tetragonal Ti2TaCu (#139) by PET-OMat-S (machine-learned potential) -> elastic tensor component C44 91.24 GPa, Poisson's ratio νH in the Hill approximation 0.310, longitudinal sound speed in the polycrystalline material 4.953 km s⁻¹, speed of sound (shear waves, polycrystal) 2.598 km s⁻¹, Debye temperature (elastic) 342.1 K
chalcopyrite ZnSnAs2 (#122), +2.4% strain along [110], no Poisson relaxation by LDA -> calculated energy band gap 0.00 eV [lab value: unstrained ZnSnAs2 (I-42d): band gap 0.7 eV (polycrystal, thermal gap from Arrhenius slope of high-temperature conductivity)]
Pd3NiSn2Sb6 (R-3), +1.5% biaxial strain in the (10-10) plane, other dimensions held by r2SCAN -> calculated energy band gap 0.00 eV
rhombohedral ZnInPS (#160) by N12 -> formation energy per atom -0.41 eV/atom
cubic Pt7Pd (#225) by PBEsol+DMFT -> largest long-lived d-shell local moment in the paramagnetic state 0.104 Bohr magnetons, largest instantaneous d-shell magnetic moment 0.762 Bohr magnetons, ratio of the quasiparticle effective mass to the band mass 1.021
tetragonal Al2Te3 (#109) by HSE06 -> calculated energy band gap 2.31 eV [lab value: Al2Te3 (phase not stated): band gap 2.5 eV]
monoclinic CuHg2GaSe3S (#9) by M06-SX (remark: doubtful: it includes the strain energy of another functional's geometry) -> total energy minus that of the Cm configuration in which 67% of pairs are unlike -6.012 meV atom⁻¹
cubic CuBC4N4 (#215), +2% biaxial strain parallel to (110) by PBEsol -> strain energy 1.874 meV atom⁻¹, average of the two in-plane principal stresses (tension taken as positive) 1.096 GPa
trigonal HfSn4Se10 (#164), +1.5% biaxial strain parallel to (0001) by r²SCAN+D3(BJ) -> mean atomic volume 26.5 Å3/atom
monoclinic C2H8MgN2O4S2 (#14), pressure: 8 GPa by HSE06+D3 -> calculated smallest valence-to-conduction band gap at the same k-point 4.992 eV
orthorhombic HfTa2Rh3Zn6 (#35) by PBEsol -> density of states N(E) averaged over approximately EF ± 0.4 eV 0.499 states/eV per atom
tetragonal OsSn2 (#140), +3% uniaxial strain parallel to [100] by PET-MAD-S 1.6 (machine-learned potential) -> mean atomic volume 19.9 Å3/atom
orthorhombic Ti3Nb2Ru3 (#65), under +3% shear between [010] and [100] by v2-sregTM -> calculated energy band gap 0.00 eV
monoclinic Hg2PbBi5 (#8), +1.6% biaxial strain parallel to (010) by r2SCAN -> density of states N(E) averaged over approximately EF ± 0.2 eV 0.458 states/eV per atom
tetragonal Mn2FePb (#123) by PBEsol+DMFT -> largest long-lived d-shell local moment in the paramagnetic state 3.039 Bohr magnetons, largest instantaneous d-shell magnetic moment 3.316 Bohr magnetons
Ta2CoIrGe2 (Pmc21), +2.4% biaxial strain in the (100) plane by MACE-MPA-0 (machine-learned potential) -> strain energy 12.92 meV atom⁻¹, average of the two in-plane principal stresses (tension taken as positive) 5.294 GPa